WS2, sheet, +1% uniaxial strain along a shortest lattice vector
functional: rSCAN
theoretical band gap Eg: 1.82 eV

GaIn4P5 (Imm2), ε_[001] = +3%, uniaxial
functional: PBEsol
reciprocal of the direction-averaged inverse hole effective mass: 0.116 mₑ
strain energy per atom: 4.386 meV atom⁻¹
uniaxial stress (+ tensile, − compressive): 2.012 GPa

Ti2WHfSi4 (Pm)
functional: PBE
formation energy: -0.56 eV atom⁻¹

Ga2PtMn (Fm-3m), same cell size and shape as MnCoGa2
functional: PBEsol
remark: doubtful
density of electronic states g(E) within roughly 0.2 eV on either side of the Fermi level: 0.415 states/eV per atom

TaCoAl (Cmmm), at 3 GPa
functional: PBEsol
theoretical band gap Eg: 0.00 eV

NaMnP (P4/nmm), -1.5% biaxial strain in the (100) plane
functional: PBE
density of electronic states g(E) within roughly 0.2 eV on either side of the Fermi level: 0.495 states/eV per atom
spin polarization near the Fermi level: -33.45 %
largest local magnetic moment (spin contribution): 1.400 μ_B
expt.: unstrained NaMnP (P4/nmm): ordered moment = 3.63 μB (for Mn, at 15 K, by neutron diffraction)

BiAuF4 (Cmmm)
functional: r2SCAN+D3(BJ)
conduction-band effective mass: 0.67 mₑ

L12 GaFe3
functional: PBEsol
net magnetization: 1.72 μ_B/atom

4H-CdI2
functional: r2SCAN+rVV10
cell volume per atom: 35.9 Å³/atom
expt.: CdI2 (P3m1): volume = 35.47 Å³/atom (diffraction)

W3V (Cmmm)
functional: PBEsol
cell volume per atom: 15.1 Å³/atom

HfSSe, two-dimensional (2D) nanosheet, +1% equibiaxial in-plane strain
functional: PBEsol
softest optical mode frequency at q = 0 (negative if unstable): 107.3 cm-1

HfTiO4 (I-4m2), -1.2% biaxial strain in the (001) plane
functional: r2SCAN
reciprocal of the direction-averaged inverse hole effective mass: 2.817 mₑ

KNbO3 (Pm-3m)
functional: PBE
formation energy: -2.50 eV atom⁻¹
expt.: KNbO3 (orthorhombic perovskite, Amm2): formation enthalpy = -1336 kJ/mol (powder, 298 K, oxide melt solution calorimetry with thermochemical cycle)

CsPbBr3 (Amm2), +2.4% uniaxial strain along [010]
functional: HSE06@PBE
theoretical band gap Eg: 2.40 eV

MnP-type NiGe
functional: PBEsol
density of electronic states g(E) within roughly 0.4 eV on either side of the Fermi level: 0.314 states/eV per atom

GeSi5N8 (Pm)
functional: PBE
length of lattice vector a: 7.723 Å
lattice constant b: 2.957 Å
cell parameter along the c axis: 7.746 Å
density: 3.517 g/cm^3
avg. NN distance rNN: 1.751 Å
β (conventional cell): 119.8 °